{"formula": "scheelite-type PbWO4", "sg": "I41/a, no. 88", "xc": "r2SCAN0", "theoretical smallest valence-to-conduction band separation at the same k-point [eV]": 5.63, "measured": "band gap = 4.7 eV (thermoluminescence and photocurrent)"}
{"formula": "Cs2Sb", "sg": "Pnma, no. 62", "case": "on the r2SCAN+rVV10 structure", "xc": "LAK", "theoretical smallest valence-to-conduction band separation at the same k-point [eV]": 0.74}
{"formula": "InI", "sg": "Cmcm, no. 63", "xc": "AM05", "theoretical smallest valence-to-conduction band separation at the same k-point [eV]": 1.11}
{"formula": "dolerophanite (Cu2O(SO4))", "xc": "AM05", "theoretical smallest valence-to-conduction band separation at the same k-point [eV]": 0.12}
{"formula": "zincochromite (ZnCr2O4)", "xc": "r2SCAN0", "theoretical smallest valence-to-conduction band separation at the same k-point [eV]": 6.14}
{"formula": "Fe2Ge3", "sg": "P-4c2", "xc": "r2SCAN+rVV10", "theoretical smallest valence-to-conduction band separation at the same k-point [eV]": 0.61}
{"formula": "Sr2SnS3F2", "sg": "Pnma", "case": "on the r2SCAN structure", "xc": "G0W0@HSE06", "theoretical smallest valence-to-conduction band separation at the same k-point [eV]": 4.18}
{"formula": "YPtSb", "sg": "F-43m, no. 216", "xc": "vdW-DF3-opt2", "theoretical smallest valence-to-conduction band separation at the same k-point [eV]": 0.13, "measured": "band gap = 0.16 eV (high-temperature resistivity)"}
{"formula": "K3NaSn3Se8", "sg": "P4/nbm, no. 125", "xc": "r2SCAN+D4", "theoretical smallest valence-to-conduction band separation at the same k-point [eV]": 1.89}
{"formula": "Cs2CdGe3Se8", "sg": "P212121, no. 19", "case": "on the r2SCAN+rVV10 structure", "xc": "r2SCAN0", "theoretical smallest valence-to-conduction band separation at the same k-point [eV]": 3.30, "measured": "band gap = 2.49 eV (orthorhombic)"}
{"formula": "Ba2CoWO6", "sg": "Fm-3m, no. 225", "xc": "r2SCAN+D3", "theoretical smallest valence-to-conduction band separation at the same k-point [eV]": 1.34}
{"formula": "GdFe3(BO3)4", "sg": "R32", "xc": "HSE06 hybrid DFT", "theoretical smallest valence-to-conduction band separation at the same k-point [eV]": 3.77}